Simulation summary

MACE-MPA-0 (machine-learned potential) run on NaLiTaNbO6 [R3] finished: Voigt–Reuss–Hill shear modulus = 56.43 GPa, isotropic Young's modulus in the Voigt–Reuss–Hill (VRH) scheme = 142.1 GPa, second-order elastic constant C11 = 182.1 GPa, second-order elastic constant C12 = 49.21 GPa, second-order elastic constant C13 = 56.70 GPa, second-order elastic constant C33 = 195.1 GPa
Stillinger-Weber (force field) run on orthorhombic CdHgZnS3 [Imm2, no. 44] finished: Voigt–Reuss–Hill shear modulus = 28.14 GPa, isotropic Young's modulus in the Voigt–Reuss–Hill (VRH) scheme = 74.66 GPa
PET-MAD-S 1.6 (machine-learned potential) run on tetragonal Ag3Br2I [I4/mmm, no. 139] finished: Voigt–Reuss–Hill shear modulus = 7.72 GPa, isotropic Young's modulus in the Voigt–Reuss–Hill (VRH) scheme = 21.77 GPa, second-order elastic constant C11 = 52.74 GPa, second-order elastic constant C12 = 33.63 GPa, second-order elastic constant C13 = 31.89 GPa, second-order elastic constant C33 = 66.81 GPa
PET-OMat-S (machine-learned potential) run on tetragonal tantalum phosphide (TaP) [I4_1md, no. 109] finished: Voigt–Reuss–Hill shear modulus = 116.7 GPa, isotropic Young's modulus in the Voigt–Reuss–Hill (VRH) scheme = 294.6 GPa, isotropic Poisson ratio (VRH) = 0.262, polycrystalline longitudinal elastic wave velocity vl = 5.722 km s⁻¹, transverse wave speed cT in a polycrystalline solid = 3.251 km s⁻¹, ΘD (elastic) = 427.6 K
PET-OMat-S (machine-learned potential) run on trigonal ZrCo6Si4Ge2 [P3m1, no. 156] finished: Voigt–Reuss–Hill shear modulus = 114.8 GPa, isotropic Young's modulus in the Voigt–Reuss–Hill (VRH) scheme = 286.1 GPa, max. Γ phonon freq. (computed cell) = 449.5 cm-1, E_mix (ref. ZrCo6Ge6 and ZrCo6Si6, both P6/mmm) = -5.184 meV atom⁻¹, isotropic Poisson ratio (VRH) = 0.247, polycrystalline longitudinal elastic wave velocity vl = 6.879 km s⁻¹
PBE+D3(BJ) run on tellurium-I (remark: doubtful) finished: Voigt–Reuss–Hill shear modulus = 19.39 GPa, isotropic Young's modulus in the Voigt–Reuss–Hill (VRH) scheme = 49.18 GPa, second-order elastic constant C11 = 49.90 GPa, second-order elastic constant C12 = 13.78 GPa, second-order elastic constant C13 = 36.14 GPa, second-order elastic constant C33 = 82.24 GPa [measured: shear modulus 16 GPa (trigonal), Young's modulus 41 GPa, C11 32.57 GPa (trigonal, single crystal, 298 K), C12 9 GPa (single crystal, 293 K, ultrasonic), C13 24.9 GPa (trigonal, single crystal, 298 K), C33 72 GPa]
MACE-MPA-0 (machine-learned potential) run on cubic Co3Ag [Pm-3m, no. 221] finished: Voigt–Reuss–Hill shear modulus = 73.41 GPa, isotropic Young's modulus in the Voigt–Reuss–Hill (VRH) scheme = 192.2 GPa, max. Γ phonon freq. (computed cell) = 222.2 cm-1, enthalpy of mixing ΔH_mix with respect to pure Fm-3m silver and Fm-3m cobalt = 367.7 meV atom⁻¹, isotropic Poisson ratio (VRH) = 0.309, polycrystalline longitudinal elastic wave velocity vl = 5.325 km s⁻¹
SevenNet-0 (machine-learned potential) run on orthorhombic Ti2N2S [Cmc2_1, no. 36] finished: Voigt–Reuss–Hill shear modulus = 14.42 GPa, isotropic Young's modulus in the Voigt–Reuss–Hill (VRH) scheme = 34.82 GPa, max. Γ phonon freq. (computed cell) = 618.7 cm-1, isotropic Poisson ratio (VRH) = 0.207, polycrystalline longitudinal elastic wave velocity vl = 3.749 km s⁻¹, transverse wave speed cT in a polycrystalline solid = 2.278 km s⁻¹
MACE-MPA-0 (machine-learned potential) run on tetragonal Gd2Bi4O8ICl [I4/mmm, no. 139] finished: Voigt–Reuss–Hill shear modulus = 29.83 GPa, isotropic Young's modulus in the Voigt–Reuss–Hill (VRH) scheme = 78.37 GPa, max. Γ phonon freq. (computed cell) = 516.9 cm-1, E_mix (ref. GdBi2O4I and GdBi2O4Cl, both P4/mmm) = 3.386 meV atom⁻¹
SevenNet-0 (machine-learned potential) run on Y3ScIn4O12 [R3] finished: Voigt–Reuss–Hill shear modulus = 53.98 GPa, isotropic Young's modulus in the Voigt–Reuss–Hill (VRH) scheme = 143.8 GPa, max. Γ phonon freq. (computed cell) = 568.2 cm-1, E_mix (ref. ScInO3 and YInO3, both R3c) = 6.575 meV atom⁻¹
GGA-PBEsol run on trigonal Al6AsP2Sb3 [P31m, no. 157] finished: Voigt–Reuss–Hill shear modulus = 33.24 GPa, isotropic Young's modulus in the Voigt–Reuss–Hill (VRH) scheme = 84.99 GPa, max. Γ phonon freq. (computed cell) = 406.3 cm-1, E_mix (ref. Al2AsSb and Al2PSb, both P3m1) = -1.144 meV atom⁻¹
MACE-MPA-0 (machine-learned potential) run on orthorhombic Ba2OI2 [Ibam, no. 72] finished: Voigt–Reuss–Hill shear modulus = 10.28 GPa, isotropic Young's modulus in the Voigt–Reuss–Hill (VRH) scheme = 26.89 GPa, max. Γ phonon freq. (computed cell) = 376.1 cm-1, isotropic Poisson ratio (VRH) = 0.307, polycrystalline longitudinal elastic wave velocity vl = 2.762 km s⁻¹, transverse wave speed cT in a polycrystalline solid = 1.456 km s⁻¹
PET-OMAD-S (machine-learned potential) run on ScAl3N4 [Pm-3m] finished: Voigt–Reuss–Hill shear modulus = 196.5 GPa, isotropic Young's modulus in the Voigt–Reuss–Hill (VRH) scheme = 466.6 GPa, E_mix (ref. ScN and AlN, both Fm-3m) = 158.0 meV atom⁻¹, isotropic Poisson ratio (VRH) = 0.187, polycrystalline longitudinal elastic wave velocity vl = 11.14 km s⁻¹, transverse wave speed cT in a polycrystalline solid = 6.910 km s⁻¹
PET-OMat-S (machine-learned potential) run on monoclinic PdPt7Se8 [Pm, no. 6] finished: Voigt–Reuss–Hill shear modulus = 32.36 GPa, isotropic Young's modulus in the Voigt–Reuss–Hill (VRH) scheme = 88.63 GPa, max. Γ phonon freq. (computed cell) = 251.2 cm-1, E_mix (ref. PdSe and PtSe, both P42/m) = -2.136 meV atom⁻¹
r²SCAN run on CoNiAl2 [P4/mmm] (remark: doubtful) finished: Voigt–Reuss–Hill shear modulus = 108.5 GPa, isotropic Young's modulus in the Voigt–Reuss–Hill (VRH) scheme = 269.5 GPa, isotropic Poisson ratio (VRH) = 0.242, polycrystalline longitudinal elastic wave velocity vl = 7.225 km s⁻¹, transverse wave speed cT in a polycrystalline solid = 4.213 km s⁻¹, ΘD (elastic) = 613.6 K
PBE+D3(BJ) run on BiAsF10 [P4/m] finished: Voigt–Reuss–Hill shear modulus = 11.79 GPa, isotropic Young's modulus in the Voigt–Reuss–Hill (VRH) scheme = 28.71 GPa, max. Γ phonon freq. (computed cell) = 737.9 cm-1, isotropic Poisson ratio (VRH) = 0.217
GGA-PBEsol run on rhombohedral NaLiNb2O6 [R3, no. 146] finished: Voigt–Reuss–Hill shear modulus = 56.65 GPa, isotropic Young's modulus in the Voigt–Reuss–Hill (VRH) scheme = 144.1 GPa, E_mix (ref. LiNbO3 and NaNbO3, both R3c) = 16.66 meV atom⁻¹, isotropic Poisson ratio (VRH) = 0.272, polycrystalline longitudinal elastic wave velocity vl = 6.292 km s⁻¹, transverse wave speed cT in a polycrystalline solid = 3.523 km s⁻¹
PET-OMat-S (machine-learned potential) run on Hf4Al2CN [P-3m1] finished: Voigt–Reuss–Hill shear modulus = 94.36 GPa, isotropic Young's modulus in the Voigt–Reuss–Hill (VRH) scheme = 231.6 GPa, second-order elastic constant C11 = 264.0 GPa, second-order elastic constant C12 = 66.55 GPa, second-order elastic constant C13 = 90.97 GPa, second-order elastic constant C33 = 249.0 GPa
MACE-MPA-0 (machine-learned potential) run on CdZnGeO4 [Pmma] finished: Voigt–Reuss–Hill shear modulus = 53.15 GPa, isotropic Young's modulus in the Voigt–Reuss–Hill (VRH) scheme = 141.5 GPa, max. Γ phonon freq. (computed cell) = 703.2 cm-1, isotropic Poisson ratio (VRH) = 0.331, polycrystalline longitudinal elastic wave velocity vl = 5.872 km s⁻¹, transverse wave speed cT in a polycrystalline solid = 2.953 km s⁻¹
PET-MAD-S 1.6+D3(BJ) (machine-learned potential) run on InGaSSe [R3m] finished: Voigt–Reuss–Hill shear modulus = 19.52 GPa, isotropic Young's modulus in the Voigt–Reuss–Hill (VRH) scheme = 49.14 GPa, second-order elastic constant C11 = 87.48 GPa, second-order elastic constant C12 = 26.91 GPa, second-order elastic constant C13 = 12.31 GPa, second-order elastic constant C33 = 46.89 GPa
PET-MAD-S 1.6 (machine-learned potential) run on orthorhombic Zr2TaAu [Ama2, no. 40] finished: Voigt–Reuss–Hill shear modulus = 59.94 GPa, isotropic Young's modulus in the Voigt–Reuss–Hill (VRH) scheme = 156.1 GPa, max. Γ phonon freq. (computed cell) = 244.7 cm-1, E_mix (ref. Zr3Au and Ta3Au, both Pm-3n) = 24.71 meV atom⁻¹
rigid-ion Morse (force field) run on cubic Sr4ZrTi3O12 [Im-3m, no. 229] finished: Voigt–Reuss–Hill shear modulus = 96.37 GPa, isotropic Young's modulus in the Voigt–Reuss–Hill (VRH) scheme = 243.4 GPa, max. Γ phonon freq. (computed cell) = 866.0 cm-1, isotropic Poisson ratio (VRH) = 0.263, polycrystalline longitudinal elastic wave velocity vl = 7.658 km s⁻¹, transverse wave speed cT in a polycrystalline solid = 4.342 km s⁻¹
MACE-MPA-0 (machine-learned potential) run on monoclinic AlGaB3N2P3 [Cm, no. 8] finished: Voigt–Reuss–Hill shear modulus = 38.82 GPa, isotropic Young's modulus in the Voigt–Reuss–Hill (VRH) scheme = 101.1 GPa, max. Γ phonon freq. (computed cell) = 765.5 cm-1
PET-MAD-S 1.6 (machine-learned potential) run on orthorhombic Nb2SC [Imm2, no. 44] finished: Voigt–Reuss–Hill shear modulus = 129.2 GPa, isotropic Young's modulus in the Voigt–Reuss–Hill (VRH) scheme = 317.5 GPa